ordered Ga₀.₅Al₀.₅As₀.₅Sb₀.₅ (R3m, rhombohedral) was studied in PBE+D3, where its atomic volume equals 26.4 A^3/atom.

HgKO₂Rb (I4mm, tetragonal) (-1.2% uniaxial strain along [001]) was studied in PET-OMAD-S+D3(BJ) (machine-learned potential), where its atomic volume equals 21.3 A^3/atom.

NbAs (I41md) (+1% biaxial strain in the (110) plane) was studied in PW91, where its atomic volume equals 18.0 A^3/atom. In the lab, unstrained NbAs (I41md) shows a volume of 17.39 Å³/atom (diffraction).

Within PBE, As₂Ga₃P (P6₃mc, hexagonal) (-0.8% biaxial strain in the (10-10) plane) is found to have an atomic volume of 22.8 A^3/atom.

Within PBE, BrNW (Cmmm, orthorhombic) is found to have an atomic volume of 16.7 A^3/atom.

AsGa₃P₂ (Imm2, orthorhombic) was studied in PW91, where its atomic volume equals 22.2 A^3/atom.

Within PBE+SOC, ordered Cd₀.₅Hg₀.₅Se₀.₅Te₀.₅ (P3m1, trigonal) (-1% biaxial strain in the (0001) plane) is found to have an atomic volume of 32.8 A^3/atom.

ClMn₂P (Cm, monoclinic) (+2.4% biaxial strain in the (001) plane) was studied in PBEsol, where its atomic volume equals 15.0 A^3/atom.

Mn₅O₈ (C2/m, monoclinic) was studied in PBE, where its atomic volume equals 10.6 A^3/atom. In the lab, Mn5O8 (C2/m) shows a volume of 10.42 Å³/atom (diffraction).

brookite TiO2 (Pbca) (+1.2% biaxial strain in the (001) plane) was studied in rigid-ion Morse (force field), where its atomic volume equals 11.0 A^3/atom. In the lab, unstrained TiO2 (Pbca) shows a volume of 10.72 Å³/atom (diffraction).

Within PBEsol, Al₂O₆SbSc (R3, rhombohedral) is found to have an atomic volume of 10.3 A^3/atom.

ordered Hf₁.₅Ti₁.₅N₂ (R32, rhombohedral) (at 8 GPa) was studied in PBEsol, where its atomic volume equals 11.9 A^3/atom.